{"formula": "Sc2InSbO6", "sg": "R3", "xc": "r2SCAN", "hole mass (harmonic mean over directions) [m_e]": 2.621, "shear modulus (Hill average) [GPa]": 60.17, "Young's modulus (Hill average) [GPa]": 157.7, "elastic constant C11 [GPa]": 253.9, "elastic constant C12 [GPa]": 138.2}
{"formula": "tetragonal ZnZr4Hf", "sg": "P4/mmm, #123", "case": "(100) biaxial strain, ε = +1.5%", "xc": "LAK", "density of states within about 0.2 eV of the Fermi level [states/eV per atom]": 1.162}
{"formula": "tetragonal AlHgZr2", "sg": "P4/mmm, #123", "xc": "HSE06", "volume [Å³ per atom]": 20.0}
{"formula": "trigonal CdSiSe", "sg": "P3m1, #156", "case": "under an applied pressure of 1 GPa", "xc": "MS2", "density of states within about 0.2 eV of the Fermi level [states/eV per atom]": 0.338, "mean Fermi velocity [10⁵ m/s]": 8.051}
{"formula": "K2NiF4-type NiLa2O4", "case": "under +5.4% shear between [100] and [001]", "xc": "vdW-DF-cx", "remark": "not the ground state", "magnetic moment [μB per atom]": 0.12}
{"formula": "Ti3Pd2PtGe2Si", "sg": "Amm2", "xc": "MS-B86bl", "reflectance at 589 nm [%]": 44.61, "refractive index at 589 nm": 3.502, "extinction coefficient at 589 nm": 2.241, "refractive index at 193 nm": 1.707, "extinction coefficient at 193 nm": 2.087}
{"formula": "tetragonal In3Ta2", "sg": "P4/m, #83", "xc": "MACE-MPA-0 (machine-learned potential)", "shear modulus (Hill average) [GPa]": 35.07, "Young's modulus (Hill average) [GPa]": 96.21, "elastic constant C11 [GPa]": 169.0, "elastic constant C12 [GPa]": 106.3, "elastic constant C13 [GPa]": 104.1, "elastic constant C33 [GPa]": 159.2}
{"formula": "tetragonal ordered Ta1.5Nb0.5Mo", "sg": "I4/mmm, #139", "case": "(001) biaxial strain, ε = +0.5%", "xc": "PBEsol", "volume [Å³ per atom]": 16.8}
{"formula": "Sc2RuPd", "sg": "Fm-3m", "xc": "OFR2", "volume [Å³ per atom]": 16.7}
{"formula": "elpasolite YNaCs2Br6", "sg": "Fm-3m, #225", "case": "(001) biaxial strain, ε = +0.8%", "measured": "unstrained YNaCs2Br6 (Fm-3m): volume 36.12 Å³/atom (diffraction)", "xc": "rSCAN", "volume [Å³ per atom]": 36.7}
{"formula": "rhombohedral In4CsI5", "sg": "R-3m, #166", "xc": "WC", "hole mass (harmonic mean over directions) [m_e]": 0.443, "shear modulus (Hill average) [GPa]": 6.99, "Young's modulus (Hill average) [GPa]": 18.78, "elastic constant C11 [GPa]": 29.96, "elastic constant C12 [GPa]": 11.65}
{"formula": "monoclinic AlGaMgS3Se", "sg": "Cm, #8", "xc": "PBEsol", "energy relative to the P1 order [meV/atom]": 15.80}
{"formula": "SnO2", "sg": "C2/m", "measured": "SnO2 (P42/mnm): formation enthalpy -137.8 kcal/mol (crystalline)", "xc": "PBEsol+D3", "remark": "doubtful: it includes the strain energy of another functional's geometry", "formation energy [eV per atom]": -1.77}
{"formula": "C28H14O6", "sg": "P21/c", "case": "at 8 GPa", "xc": "SCC-DFTB+LJ (tight binding)", "remark": "doubtful", "electron effective mass [electron masses]": 6.43}
{"formula": "cubic Ni7Mo", "sg": "Fm-3m, #225", "xc": "r2SCAN", "remark": "doubtful", "volume [Å³ per atom]": 11.1}
{"formula": "tetragonal ordered Mg0.5Cd0.5Se", "sg": "I-42d, #122", "xc": "r²SCANh", "volume [Å³ per atom]": 27.3}
{"formula": "tetragonal ZnNi2Ti", "sg": "P4/mmm, #123", "xc": "MS0", "formation energy [eV per atom]": -0.35}
{"formula": "orthorhombic RuTaTi2", "sg": "Ama2, #40", "xc": "r2SCAN", "density of states within about 0.2 eV of the Fermi level [states/eV per atom]": 0.983}
{"formula": "tetragonal ordered Mg0.5Cd0.5S", "sg": "P-4m2, #115", "case": "in the MgCdSe2 lattice", "xc": "HSE06", "bulk modulus [GPa]": 31}
{"formula": "orthorhombic CuCo7", "sg": "Imm2, #44", "xc": "PBEsol", "volume [Å³ per atom]": 10.5}
{"formula": "trigonal RhIrBaO6", "sg": "P312, #149", "case": "under an applied pressure of 8 GPa", "xc": "r2SCAN", "remark": "doubtful: the average over energy may be far from the value at the Fermi level itself, and can even change the other way", "density of states within about 0.2 eV of the Fermi level [states/eV per atom]": 0.451}
{"formula": "cubic PbSrO3", "sg": "Pm-3m, #221", "xc": "HSE06", "density of states within about 0.2 eV of the Fermi level [states/eV per atom]": 0.062, "shear modulus (Hill average) [GPa]": 71.14, "Young's modulus (Hill average) [GPa]": 181.4, "elastic constant C11 [GPa]": 261.8, "elastic constant C12 [GPa]": 70.50, "elastic constant C44 [GPa]": 58.27}
{"formula": "P8Se11S", "sg": "P1", "xc": "r²SCAN+D3(BJ)", "volume [Å³ per atom]": 24.9}
{"formula": "bcc Pd", "measured": "Pd (Fm-3m): volume 14.75 Å³/atom (diffraction)", "xc": "LAK", "volume [Å³ per atom]": 16.4}
{"formula": "orthorhombic Al2PdFe2B2", "sg": "Cmmm, #65", "case": "(001) biaxial strain, ε = -2.4%", "xc": "PET-OMat-S (machine-learned potential)", "energy relative to the unstrained cell [meV/atom]": 12.37, "mean in-plane stress, positive in tension [GPa]": -8.172}
{"formula": "monoclinic C6H10Te6", "sg": "C2, #5", "case": "under an applied pressure of 6 GPa", "xc": "optB88-vdW", "density of states within about 0.4 eV of the Fermi level [states/eV per atom]": 0.169}
{"formula": "cubic Al2Co", "sg": "Fm-3m, #225", "xc": "r2SCAN", "calculated band gap [eV]": 0.00}
{"formula": "W2CoPt", "sg": "Pmmm", "case": "on the lattice of W2IrPt", "xc": "PBEsol", "calculated band gap [eV]": 0.00}
{"formula": "tetragonal Al6CrZr", "sg": "P4/mmm, #123", "xc": "PBEsol", "volume [Å³ per atom]": 15.7}
{"formula": "monoclinic ReMoS2Te2", "sg": "Cm, #8", "case": "under +3.6% shear between [001] and [010]", "xc": "rVV10", "density of states within about 0.4 eV of the Fermi level [states/eV per atom]": 0.306, "energy relative to the unstrained cell [meV/atom]": 5.057, "shear stress [GPa]": 1.999}
{"formula": "monoclinic Al8N2AsP3Sb2", "sg": "C2, #5", "xc": "PBEsol", "volume [Å³ per atom]": 19.1}
{"formula": "tetragonal Zn4GeTeSe4", "sg": "I4/m, #87", "xc": "HSE06", "calculated band gap [eV]": 0.00}